Computed values

Formula, Space group, System, Theory, Remark, Result, experimental value
Y3C2, "R-3m, #166", "+1.6% biaxial strain in the (11-20) plane, other dimensions held", GGA-PBEsol, -, DOS near E_F (about ±0.2 eV) 0.365 states/eV per atom; strain energy 4.181 meV per atom; average in-plane stress (tensile positive) 1.988 GPa, -
Y6Rh2Al5ZnGe4, "Amm2, #38", -, r²SCAN, -, mass density 5.774 g/cm³; avg. NN distance r_NN 2.737 angstrom; unit-cell edge length a 8.463 angstrom; lattice constant b 11.99 angstrom; unit cell dimension c 6.973 angstrom; avg. NN distance at the Zn site (12 neighbors) 2.991 angstrom, -
Sr2LaSnO, P4/mmm, -, SevenNet-0 (machine-learned potential), -, G_Hill 21.14 GPa; E_VRH 55.67 GPa; single-crystal elastic constant C11 71.28 GPa; single-crystal elastic constant C12 30.84 GPa; single-crystal elastic constant C13 39.14 GPa; single-crystal elastic constant C33 107.2 GPa, -
α-CTa2, "P-3m1, #164", -, r²SCAN, -, mean atomic volume 13.8 Å3/atom, "volume 13.77 Å³/atom (293 K, diffraction)"
Cd2Al2Te4Se, "P-3m1, #164", -, MS-PBEl, -, orientationally averaged effective hole mass (harmonic average) 0.547 m_e, -
FePt4Zn, "P4/mmm, #123", -4.5% biaxial strain in the (001) plane, PBEsol+SOC, -, DOS near E_F (about ±0.2 eV) 0.619 states/eV per atom; maximum atom-resolved spin moment 2.781 μ_B; largest orbital moment magnitude on any atom 0.064 μ_B, -
HgTlAsSe, "R3m, #160", -, GGA-PBEsol, without LO-TO splitting, top zone-centre optical mode 188 cm-1, -
Y3AlO6, "R3, #146", -, MACE-MPA-0 (machine-learned potential), -, mean atomic volume 13.0 Å3/atom, -
CrPd2, P21/m, -1.2% biaxial strain in the (001) plane, PET-OMat-S (machine-learned potential), -, strain energy 2.433 meV per atom; average in-plane stress (tensile positive) -2.278 GPa, -
Ni3Sn2In, "Cmcm, #63", -, GGA-PBEsol, -, mean atomic volume 16.8 Å3/atom, -
Ti2CrPt9, "P4/mmm, #123", -1% biaxial strain in the (110) plane, GGA-PBEsol, -, unit-cell edge length a 3.885 angstrom; unit cell dimension c 11.55 angstrom; mass density 18.14 g/cm³; avg. NN distance r_NN 2.707 angstrom; shortest Pt–neighbor distance in the first coordination shell 2.692 angstrom; longest Pt–neighbour distance in the first coordination sphere 2.773 angstrom, -
Sc8AlInBi2N4, "Imm2, #44", -, r²SCAN, -, DOS near E_F (about ±0.4 eV) 0.459 states/eV per atom, -
Sc4CoRh5Sn4, Pm, -, GGA-PBEsol, "doubtful: the average over energy may be far from the value at the Fermi level itself, and can even change the other way", DOS near E_F (about ±0.4 eV) 0.480 states/eV per atom, -
HoSH, P-6m2, -, SevenNet-l3i5 (machine-learned potential), -, E_f -1.54 eV per atom, -
Ti3Al, P63/mmc, +5.4% shear strain between [1-100] and [0001], HSE, "doubtful: the k-mesh, or the interpolation on it, may be too coarse", σ_shear 3.947 GPa, -
Hg2Cd3Se4Te, "Imm2, #44", -, Stillinger-Weber (force field), -, softest optical mode frequency at q = 0 (negative if unstable) 40.84 cm-1, -